DFT results

| Formula | Symmetry | Case | Method | Remark | Theoretical band gap E_g [eV] | expt. |
|---|---|---|---|---|---|---|
| GeSi2N4 | Pm, #6 | -2% uniaxial strain parallel to [010] | HSE06+D3(BJ) | - | 5.52 | - |
| LuYO3 | P3m1, #156 | - | PBEsol | - | 4.31 | - |
| Ti4AgCu3 | Amm2, #38 | +2% (001) biaxial strain, out-of-plane dimension fixed | PBEsol | - | 0.00 | - |
| SnSe2 | - | sheet, -1.5% biaxial strain in its plane | PBE | - | 0.72 | - |
| YSi2NbO8 | I-4, #82 | - | HSE06@PBE | - | 4.84 | - |
| Hf4Mo2BN | P-3m1, #164 | - | LAK | - | 0.00 | - |
| B3 zinc oxide | - | under +3.6% shear between [001] and [110] | GW (G0W0 from PBE) | - | 1.76 | unstrained ZnO (zinc blende, F-43m): band gap = 3.27 eV |
| beta-germanium nitride | P63/m, #176 | - | HSE06@PBE | - | 3.31 | - |
| W3Tc | Pm-3n, #223 | - | PBE | - | 0.00 | - |
| Al4P3Sb | Amm2, #38 | with the lattice vectors of Al4P3As | r2SCAN+rVV10 | - | 0.40 | - |
| strontium sulfide | Fm-3m, #225 | with the lattice vectors of SrSe | PBE0@PBE | - | 4.43 | unstrained SrS (face-centred cubic, Fm-3m): band gap = 4.3 eV |
| 2H-tungsten diselenide | - | - | rev-vdW-DF2 | - | 0.94 | band gap = 1.2 eV (layer-type) |
| MgCdTe2 | R3m, #160 | - | r2SCANh | - | 2.42 | - |
| W3MoS8 | P-6m2, #187 | - | HSE06@PBE | doubtful: the step to a band edge, which was taken from another method's bands, may not hold here | 1.30 | Mo0.25W0.75S2 (alloy, P63/mmc): optical gap = 1.9 eV (1 layer, reflectance contrast at room temperature) |
| tetragonal zirconia | - | +1.5% uniaxial strain parallel to [110] | HSE06@PBE | - | 5.96 | unstrained ZrO2 (tetragonal, P42/nmc): band gap = 5.8 eV |
| Sn2S3Se | P3m1, #156 | - | HSEsol | - | 1.46 | - |